Formula	Symmetry	Case	Functional	Remark	Result	measured
Cu2AgAsTe4	I-42m, #121	-	DFT-r2SCAN	-	formation energy per atom -0.06 eV per atom	-
tetragonal Cr2CuO4	I4_1/amd, #141	-	r2SCAN+U	-	phonon mean free path at 50% cumulative lattice thermal conductivity at 300 K (BTE, r2SCAN+U) 27.8 nm; relative weight of four-phonon processes in the scattering of heat-conducting phonons at 300 K (r2SCAN+U Boltzmann transport) 10.3 %; fraction of bulk lattice thermal conductivity retained at a grain size of 50 nm (300 K, r2SCAN+U) 56.1 %	-
spinel Ga2ZnO4	Fd-3m, #227	-	r2SCAN+rVV10	-	shear modulus G 87 GPa; E 229 GPa	Young's modulus = 227 GPa (polycrystal)
Hf9W4As	P63/mmc	-	r2SCAN, from the optical spectrum	-	plasma frequency of the conduction electrons 1.90 eV	-
GaIn2Ba8	P-1, #2	-	DFT-PBEsol	-	formation energy per atom -0.26 eV per atom	-
beta-GaCo	-	-	r2SCAN, from the optical spectrum	-	plasma frequency of the conduction electrons 4.63 eV	-
PdNiSi2	Pmc2_1, #26	-	r2SCAN+rVV10, for the best-conducting or the mean polarisation	above a zero of ε1 at 1.45 eV that is too damped to count	first plasmon energy Ep (best-conducting or mean polarisation) 20.02 eV	-
Co8FeZr3	R3m, #160	-	DFT-r2SCAN	-	largest local moment 3.15 Bohr magnetons; Js 0.92 T; abs((N_↑ − N_↓)/(N_↑ + N_↓)) at EF 22 %; magnetic energy difference ΔE = E_other − EFM (lowest-energy other order) 24 meV per magnetic atom	-
HfSc3N4	Cmmm, #65	-	DFT-r2SCAN	-	magnetic moment per atom 0.00 μB per atom	-
Ni6BeSi	P4/mmm	-	r2SCAN, with independent particles	-	extinction coefficient k of the film at 193 nm 1.91; thin-film refractive index (n) at λ = 193 nm 1.58	-
CrBiTeO6	P-31c, #163	(10-13) face	DFT-r2SCAN	-	specific surface energy 1.01 J/m^2	-
Sn3SrS4	Pm, #6	-	DFT-HSE06	-	computed minimum direct band gap 1.16 eV; computed E_gap with SO coupling 1.09 eV; theoretical density 4.67 g cm⁻³; energy above the convex hull of competing phases 37 meV per atom	-
Pt3Fe13	Pm-3m, #221	(210) face	DFT-r2SCAN	-	specific surface energy 2.43 J/m^2	-
Cu2InAlSe2S2	P1	-	DFT-r2SCAN	-	theoretical density 4.78 g cm⁻³; energy above the convex hull of competing phases 42 meV per atom; cohesive energy Ec 3.82 eV per atom	-
Bi2PdCs2	Cmcm, #63	-	DFT-HSE06	-	volume 42.4 Å3/atom	-
Zn3Pr2Ge6	Cmcm, #63	-	r2SCAN+rVV10	-	theoretical density 7.02 g cm⁻³; energy above the convex hull of competing phases -8 meV per atom; N(EF) 0.20 per eV per atom	-
GdCaO2	R-3m, #166	-	DFT-HSE06	-	HSE06 maximum zone-center phonon frequency without the non-analytical term correction 423 1/cm	-
Sr4Ta2O9	P-3c1	-	r2SCANh	-	formation energy per atom -3.24 eV per atom	-
LiGaSn2Se6	Cc	-	HSEsol	-	magnetic moment per atom 0.00 μB per atom	-
Pb3GeO8	Immm, #71	-	hybrid HSE06, Reuss's bound at 300 K	-	HSE06-calculated bulk modulus in the Reuss approximation at T = 300 K 144.4 GPa	-
Cu4ErGe2	P4_2/mnm, #136	-	DFT-r2SCAN	-	width of the hyperbolic energy window 0.00 eV; C*ab 4; L* value 77; CIE a* 0.00; b* 4; smallest eigenvalue of the plasma frequency tensor 3.34 eV	-
GaMgLi4	P6/mmm, #191	-	DFT-r2SCAN	-	volume 17.2 Å3/atom	-
IrFe4	I4/m, #87	-	r2SCAN+rVV10	-	a* − b* -2.4	-
half-Heusler RuNbSb	-	-	r2SCAN+rVV10	-	formation energy per atom -0.52 eV per atom	-